Simulation summary

* K2SnBrI3 (I4mm): PBEsol V/N 46 Å^3/atom
* CdGaSSb (R3m, rhombohedral), (11-20) biaxial strain, ε = +3%: PBEsol V/N 28 Å^3/atom
* CoPt₄Si₃ (C2/m, monoclinic): PET-OMat-S (machine-learned potential) enthalpy of formation -0.4 eV per atom
* TiAlTa2O8 (P2): HSE06 largest single-site spin moment (m_max) 0.837 μ_B
* AsO₆ScTi₂ (R3, rhombohedral): HSE06 total magnetic moment per atom 0.2 μ_B/atom
* F₂Xe (I4/mmm, tetragonal): r2SCAN+D3(BJ) calculated direct band gap 3.233 eV
* BrFeN₃O₃ (P6₃mc, hexagonal): LDA (remark: doubtful) CBM effective mass 4.58 mₑ
* Ga4B4As6BiSb (Pm): HSE06 calculated bandgap 0.7 eV
* Co₃In₃Pd₂ (P-62m, hexagonal): MACE-MPA-0 (machine-learned potential) enthalpy of formation 0.0 eV per atom
* UAu2Si2 (I4/mmm): HSE06 total magnetic moment per atom 0.0 μ_B/atom
* PtPd3Fe4 (I4/mmm): PBEsol D(E) averaged from about 0.2 eV below to about 0.2 eV above E_F 0.621 states/eV per atom, near-E_F spin polarization -53.95 %, largest single-site spin moment (m_max) 2.871 μ_B, MAE per atom (> 0 for easy axis) 0.446 meV atom⁻¹, K_u 5.407 MJ/m³, orbital magnetic moment of the most magnetic element 0.067 μ_B
* Ag₃AuSb₄Te₄ (P-1, triclinic), P-1-ordered, unlike-pair fraction 33%: r2SCAN calculated bandgap 0.0 eV
* ordered Ba₀.₂₅Ca₀.₇₅Se (I4/mmm, tetragonal): PET-OMAD-S (machine-learned potential) enthalpy of formation -2.0 eV per atom
* Pb₃S₂Se (C2/c, monoclinic): GAM (remark: doubtful) hole effective mass (harmonic mean over directions) 0.204 mₑ
* CuGa₂Te₄ (C2, monoclinic): HSE06 D(E) averaged from about 0.4 eV below to about 0.4 eV above E_F 0.462 states/eV per atom
* Ag6Pd (R-3): GFN1-xTB (tight binding) softest optical mode frequency at q = 0 (negative if unstable) 89.23 cm⁻¹
* BrEuO (P4/nmm, tetragonal): rev-vdW-DF2+SOC D(E) averaged from about 0.2 eV below to about 0.2 eV above E_F 1.752 states/eV per atom, largest single-site spin moment (m_max) 6.034 μ_B, maximum absolute site-resolved orbital moment m_orb 1.116 μ_B
* Ba₂H₃N₃Sr₄ (C2/m, monoclinic), (010) biaxial strain, ε = +1%: PBEsol (remark: doubtful) hole effective mass (harmonic mean over directions) 1.576 mₑ
* Cd₈S₆SeTe (Pm, monoclinic), same cell size and shape as Hg₈S₆TeSe: r2SCAN nearest-neighbor distance averaged over all atoms 2.593 angstrom, mean bond length between the Cd site and its 4 nearest neighbours 2.623 angstrom
* Sr2AuP (R3m): N12 CBM effective mass 0.38 mₑ
* Hg₂MgO₄Zn (Pmm2, orthorhombic), same cell size and shape as MgCd₂ZnO₄: r2SCAN+D3(BJ) nearest-neighbor distance averaged over all atoms 2.133 angstrom, mean bond length between the Hg site and its 5 nearest neighbours 2.195 angstrom
* LaOS (Cmce, orthorhombic), (010) biaxial strain, ε = -1.2%: PBEsol calculated direct band gap 1.970 eV
* SnTi₇ (I4/mmm, tetragonal): PBEsol theoretical density 5.504 g/cm³, nearest-neighbor distance averaged over all atoms 2.694 angstrom, unit-cell parameter a 4.668 angstrom, unit cell dimension c 12.56 angstrom, average distance from the Ti site to its first coordination shell 2.934 angstrom
* B₂Ru₃Y (P6/mmm, hexagonal): r2SCAN V/N 13 Å^3/atom [experimental value: volume 13.13 Å³/atom (diffraction)]
* Cu₃Hg₅ (P4/mmm, tetragonal): HSE06 (remark: doubtful: it relaxed to a cell whose proportions differ from the given one's by over 8%) D(E) averaged from about 0.2 eV below to about 0.2 eV above E_F 0.279 states/eV per atom
* Sc3HfCo4 (Pmmm), +1.5% biaxial strain in the (001) plane: PBEsol+DMFT max. long-lived d moment (PM state) 0.288 μ_B, largest instantaneous d-electron local moment 1.433 μ_B, quasiparticle mass enhancement 1.517
* GaO₃Y (Pm-3m, cubic): HSE06 theoretical density 6.289 g/cm³, nearest-neighbor distance averaged over all atoms 2.053 angstrom, unit-cell parameter a 3.793 angstrom, mean bond length between the Y site and its 12 nearest neighbours 2.682 angstrom
* F₆H₈N₂Ti (P-3m1, trigonal): rev-vdW-DF2 (remark: doubtful) hole effective mass (harmonic mean over directions) 5.103 mₑ
* Co₂S (Cmcm, orthorhombic), [001], [100] shear strain component = +4.5%: rev-vdW-DF2 D(E) averaged from about 0.2 eV below to about 0.2 eV above E_F 1.053 states/eV per atom, strain energy per atom 10.45 meV atom⁻¹, stress in shear 5.339 GPa
* Ca₄HgSe₅ (R-3m, rhombohedral): r2SCAN hole effective mass (harmonic mean over directions) 0.496 mₑ
* Ga2IBr (C2/m): rev-vdW-DF2 hole effective mass (harmonic mean over directions) 0.109 mₑ
* Mn₄WZr (F-43m, cubic): r2SCAN enthalpy of formation 0.2 eV per atom